{"compound": "Sr3As4", "space_group": "Fdd2, no. 43", "method": "hybrid DFT (HSE06)", "lattice thermal conductivity in its best direction at 300 K by the Boltzmann equation in HSE06 [W/(m K)]": 1.56}
{"compound": "Al5As3Se3", "space_group": "Pmm2, no. 25", "method": "hybrid DFT (HSE06)", "lattice thermal conductivity in its best direction at 300 K by the Boltzmann equation in HSE06 [W/(m K)]": 23.23}
{"compound": "BaMg2Sb2", "space_group": "P-3m1", "method": "hybrid DFT (HSE06)", "lattice thermal conductivity in its best direction at 300 K by the Boltzmann equation in HSE06 [W/(m K)]": 6.27}
{"compound": "ZnCu2GeTe2S2", "space_group": "C2, no. 5", "method": "hybrid DFT (HSE06)", "lattice thermal conductivity in its best direction at 300 K by the Boltzmann equation in HSE06 [W/(m K)]": 5.61}
{"compound": "pyrochlore Sn2Lu2O7", "method": "hybrid DFT (HSE06)", "lattice thermal conductivity in its best direction at 300 K by the Boltzmann equation in HSE06 [W/(m K)]": 2.20}
{"compound": "GeAsN3", "space_group": "P2_1, no. 4", "method": "hybrid DFT (HSE06)", "lattice thermal conductivity in its best direction at 300 K by the Boltzmann equation in HSE06 [W/(m K)]": 50.26, "rise in the lattice thermal conductivity in HSE06 at 300 K with one isotope of each element [%]": 3.2}
{"compound": "MgCN2", "space_group": "R-3m, no. 166", "system": "temperature: 300", "method": "hybrid DFT (HSE06)", "lattice thermal conductivity in its best direction at 300 K by the Boltzmann equation in HSE06 [W/(m K)]": 26.03, "mean lattice thermal conductivity with one isotope of each element at 300 K by the Boltzmann equation in HSE06 [W/(m K)]": 22.29, "share of the heat-carrying phonons' scattering that is by four-phonon collisions at 300 K by the Boltzmann equation in HSE06 [%]": 27.7, "free path beyond which half of the heat is carried at 300 K by the Boltzmann equation in HSE06 [nm]": 19.7, "lattice thermal conductivity along a at 300 K by the Boltzmann equation in HSE06 [W/(m K)]": 19.36, "lattice thermal conductivity along b at 300 K by the Boltzmann equation in HSE06 [W/(m K)]": 19.36}
{"compound": "AgSbTe", "space_group": "Pnma, no. 62", "system": "temperature: 300", "method": "hybrid DFT (HSE06)", "lattice thermal conductivity in its best direction at 300 K by the Boltzmann equation in HSE06 [W/(m K)]": 1.86, "mean lattice thermal conductivity with one isotope of each element at 300 K by the Boltzmann equation in HSE06 [W/(m K)]": 1.38, "share of the heat-carrying phonons' scattering that is by four-phonon collisions at 300 K by the Boltzmann equation in HSE06 [%]": 26.0, "free path beyond which half of the heat is carried at 300 K by the Boltzmann equation in HSE06 [nm]": 35.0, "lattice thermal conductivity along a at 300 K by the Boltzmann equation in HSE06 [W/(m K)]": 1.05, "lattice thermal conductivity along b at 300 K by the Boltzmann equation in HSE06 [W/(m K)]": 1.86}
{"compound": "DyInO3", "space_group": "P63cm", "system": "temperature: 300", "method": "hybrid DFT (HSE06)", "lattice thermal conductivity in its best direction at 300 K by the Boltzmann equation in HSE06 [W/(m K)]": 11.77, "mean lattice thermal conductivity with one isotope of each element at 300 K by the Boltzmann equation in HSE06 [W/(m K)]": 11.00, "share of the heat-carrying phonons' scattering that is by four-phonon collisions at 300 K by the Boltzmann equation in HSE06 [%]": 3.7, "free path beyond which half of the heat is carried at 300 K by the Boltzmann equation in HSE06 [nm]": 117.1, "lattice thermal conductivity along a at 300 K by the Boltzmann equation in HSE06 [W/(m K)]": 10.37, "lattice thermal conductivity along b at 300 K by the Boltzmann equation in HSE06 [W/(m K)]": 10.37}
{"compound": "wolframite-type MoMnO4", "system": "temperature: 300", "method": "hybrid DFT (HSE06)", "remark": "without scattering by spins", "lattice thermal conductivity in its best direction at 300 K by the Boltzmann equation in HSE06 [W/(m K)]": 4.76, "mean lattice thermal conductivity with one isotope of each element at 300 K by the Boltzmann equation in HSE06 [W/(m K)]": 3.11, "lattice thermal conductivity along a at 300 K by the Boltzmann equation in HSE06 [W/(m K)]": 3.03, "lattice thermal conductivity along b at 300 K by the Boltzmann equation in HSE06 [W/(m K)]": 1.56, "lattice thermal conductivity along c at 300 K by the Boltzmann equation in HSE06 [W/(m K)]": 4.71}
{"compound": "InAlSb2", "space_group": "P-4m2", "system": "temperature: 300", "method": "hybrid DFT (HSE06)", "lattice thermal conductivity in its best direction at 300 K by the Boltzmann equation in HSE06 [W/(m K)]": 19.57, "mean lattice thermal conductivity with one isotope of each element at 300 K by the Boltzmann equation in HSE06 [W/(m K)]": 18.29, "share of the heat-carrying phonons' scattering that is by four-phonon collisions at 300 K by the Boltzmann equation in HSE06 [%]": 15.2, "free path beyond which half of the heat is carried at 300 K by the Boltzmann equation in HSE06 [nm]": 249.4, "lattice thermal conductivity along a at 300 K by the Boltzmann equation in HSE06 [W/(m K)]": 19.57, "lattice thermal conductivity along b at 300 K by the Boltzmann equation in HSE06 [W/(m K)]": 19.57}
{"compound": "cubic Sc2O3", "system": "temperature: 300", "method": "hybrid DFT (HSE06)", "lattice thermal conductivity in its best direction at 300 K by the Boltzmann equation in HSE06 [W/(m K)]": 14.20, "mean lattice thermal conductivity with one isotope of each element at 300 K by the Boltzmann equation in HSE06 [W/(m K)]": 14.24, "share of the heat-carrying phonons' scattering that is by four-phonon collisions at 300 K by the Boltzmann equation in HSE06 [%]": 2.1, "free path beyond which half of the heat is carried at 300 K by the Boltzmann equation in HSE06 [nm]": 71.3, "lattice thermal conductivity along a at 300 K by the Boltzmann equation in HSE06 [W/(m K)]": 14.20, "lattice thermal conductivity along b at 300 K by the Boltzmann equation in HSE06 [W/(m K)]": 14.20, "measured": "thermal conductivity = 17 W/(m K) (polycrystal, 300 K)"}